Simulation summary

Q: What does PBEsol give for hexagonal Nb5C2N3 (P-6m2)?
A: The bulk modulus B0 is 315 GPa.

Task: estimate the PBEsol result for triclinic MgZn2SSeTe (P1).
Answer: bulk modulus B0 56 GPa

Q: What does MACE-MPA-0 (machine-learned potential) give for orthorhombic MgMn2Hg2Te5 (Imm2) (remark: not the ground state)?
A: The bulk modulus B0 is 39 GPa.

Q: What does PBEsol give for monoclinic RbSiH2 (C2)?
A: The bulk modulus B0 is 10 GPa.

Q: What does SevenNet-0 (machine-learned potential) give for hexagonal SrSi4O9 (P-6c2)?
A: The bulk modulus B0 is 126 GPa.

Q: What does PET-OMAD-S (machine-learned potential) give for CaPbTi2O6 (Amm2)?
A: The bulk modulus B0 is 82 GPa.

Q: What does PBEsol give for cubic NiIn4 (Pm-3m)?
A: The bulk modulus B0 is 60 GPa.

Q: What does PET-OMat-S (machine-learned potential) give for Pt10CuNi (Imm2)?
A: The bulk modulus B0 is 224 GPa.

Task: estimate the BEEF-vdW result for tetragonal Rb2ZnGeSe4 (I-42m).
Answer: bulk modulus B0 19 GPa

Task: estimate the PET-OMAD-S (machine-learned potential) result for monoclinic zirconium disulfide (C2/m).
Answer: bulk modulus B0 53 GPa
Experimentally, ZrS2 (P-3m1) has a bulk modulus of 32.7 GPa (powder, synchrotron XRD without pressure medium).

Task: estimate the PET-MAD-S 1.6 (machine-learned potential) result for tetragonal CaSnS2 (P4/mmm).
Answer: bulk modulus B0 58 GPa

Task: estimate the PBEsol result for tetragonal BeCu2SnTe4 (I-4).
Answer: bulk modulus B0 56 GPa